Computed values

Within HSE06, rhombohedral CsRb<sub>2</sub>Au<sub>3</sub>Sb<sub>2</sub> in R-3m, No. 166 (on the lattice of CsK2Au3Sb2) is found to have an onset of strong absorption (10 per μm) of 2.269 eV, a reflectance at 589 nm of 32.06 %, a refractive index at 589 nm of 3.600, an extinction coefficient at 589 nm of 0.181, a refractive index at 193 nm of 1.254 and an extinction coefficient at 193 nm of 1.296.
Within r²SCAN, Ba2YFe3O8 in P4/mmm is found to have a density of states within about 0.4 eV of the Fermi level of 0.190 states/eV per atom, a spin polarisation near the Fermi level of -57.72 % and a largest spin moment on one atom of 4.040 μB. When it is measured, the ordered moment is 3.49 μB (for Fe, 295 K, neutron powder diffraction).
Within r²SCAN, K3SeO4F in I4/mcm is found to have a mean electron effective mass of 0.67 m_e.
Within HSE06, trigonal NaCuFeTeSe in P3m1, No. 156 is found to have a net magnetic moment of 0.80 μB/atom.
TaWMo2S8 in P3m1 was studied in HSE06+D3(BJ), where its formation energy equals -1.10 eV/atom.
trigonal Fe<sub>9</sub>Al<sub>2</sub>Pt in P-3m1, No. 164 was studied in PBEsol, where its transverse speed of sound in a polycrystal equals 2.513 km/s and its elastic Debye temperature equals 369.4 K.
Within SOGGA, trigonal ordered Hg<sub>0.5</sub>Cd<sub>0.5</sub>Se<sub>0.5</sub>Te<sub>0.5</sub> in P3m1, No. 156 (-1.2% uniaxial strain along [1-100]) is found to have a calculated band gap of 0.00 eV.
Within HSE06, hexagonal ordered Hf<sub>2</sub>Sc<sub>0.5</sub>Ga<sub>0.5</sub>N in P-6m2, No. 187 is found to have a density of states within about 0.2 eV of the Fermi level of 0.316 states/eV per atom.
rhombohedral Mn<sub>4</sub>GaGe<sub>3</sub> in R3, No. 146 was studied in BEEF-vdW, where its net magnetic moment equals 0.92 μB/atom.
blue gold (AuIn<sub>2</sub>) (-0.75% uniaxial strain along [111]) was studied in SCAN+rVV10, where its density of states within about 0.2 eV of the Fermi level equals 0.281 states/eV per atom, its mean Fermi velocity equals 12.78 10⁵ m/s, its energy relative to the unstrained cell equals -0.595 meV/atom and its uniaxial stress, positive in tension equals -0.426 GPa.
A 2D slab of ScSb<sub>3</sub>Se<sub>4</sub>Te<sub>2</sub> (+3% uniaxial strain in its plane, at right angles to a shortest lattice vector) was studied in PBEsol, where its hole mass (harmonic mean over directions) equals 0.487 m_e, its energy relative to the unstrained cell equals 4.647 meV/atom and its uniaxial stress, positive in tension equals 1.759 N/m.
Within r²SCAN, cubic LaFe<sub>3</sub>O<sub>4</sub> in Pm-3n, No. 223 (on the lattice of LaAg3O4) is found to have a net magnetic moment of 1.38 μB/atom.
Within HSE06+D3, triclinic C<sub>11</sub>H<sub>13</sub>ClN<sub>2</sub>O in P-1, No. 2 (+1.5% uniaxial strain along [100]) is found to have a calculated smallest direct gap of 4.190 eV.
tetragonal NdGa<sub>2</sub>Sb in P4/mmm, No. 123 was studied in SevenNet-l3i5 (machine-learned potential), where its lowest optical phonon at the zone centre (negative if imaginary) equals -30.26 cm⁻¹.
Within AM05, cubic Cu<sub>2</sub>CoSn in F-43m, No. 216 (remark: doubtful: it includes the strain energy of another functional's geometry) is found to have a formation energy of 0.08 eV/atom.
triclinic C<sub>8</sub>H<sub>7</sub>BrO<sub>2</sub> in P-1, No. 2 (at 2 GPa) was studied in r2SCAN+D3(BJ), where its longest distance from C to its first shell of neighbours equals 1.462 Å and its change in volume equals -11.00 %.